Calculated properties

orthorhombic Al₅Mo₃ [Pmmm, No. 47] by DFT (PBEsol) → volume per atom 14.9 A^3/atom
GeBiSb3Te7 [P3m1] by r2SCAN+rVV10 → volume per atom 32.1 A^3/atom
orthorhombic VSi [Cmmm, No. 65] by r2SCAN meta-GGA → volume per atom 12.7 A^3/atom
simple cubic Bi [Pm-3m] by DFT (PBE) → volume per atom 35.4 A^3/atom; vs measured: Bi (R-3m): volume = 35.39 Å³/atom (diffraction)
orthorhombic perovskite YLaO₃ by DFT (PBEsol) → volume per atom 14.9 A^3/atom
rhombohedral Zn₂Hg₂BeTe₅ [R3m, No. 160] by DFT (PBE) → volume per atom 31.0 A^3/atom
monoclinic CrTi₃CN₃ [Cm, No. 8] by r2SCAN meta-GGA → volume per atom 9.5 A^3/atom
orthorhombic ordered Sn₀.₄Si₀.₁Ge₀.₅ [Imm2, No. 44] by r2SCAN meta-GGA → volume per atom 27.3 A^3/atom
CaFe2Al2O7 [R-3c] by PBE+U → volume per atom 16.8 A^3/atom
orthorhombic VNb₃O₈ [C222, No. 21] by DFT (PBEsol) → volume per atom 11.3 A^3/atom
monoclinic ZrSi₃O₈ [C2/m, No. 12] by MACE-MPA-0 (machine-learned potential) → volume per atom 9.1 A^3/atom
NbW2MoSi8 [Cmmm], +1.5% biaxial strain in the (100) plane by r2SCAN meta-GGA → volume per atom 14.0 A^3/atom